First-principles data

Calculations on AgCrSc$_2$ (P4/mmm, tetragonal) with PBEsol+SOC yield a computed E$_{gap}$ of 0.0 eV.
Calculations on TiMo$_3$Se$_4$Te$_4$ (Pm, monoclinic) with HSE06 (remark: doubtful: it includes the strain energy of another functional's geometry) yield a formation enthalpy of -0.6 eV/atom.
In experiments on Sb (Fm-3m), the volume is 24.49 Å³/atom (diffraction). Calculations on antimony (Sb) (Fm-3m, cubic) with PBEsol yield an average volume per atom of 26 Å³ per atom.
Calculations on Cu$_2$Ag$_2$Co$_3$ (C2/m, monoclinic) with MACE-MPA-0 (machine-learned potential) yield a lowest Γ-point phonon frequency excluding acoustic modes (imaginary reported as negative) of 72.18 cm^-1.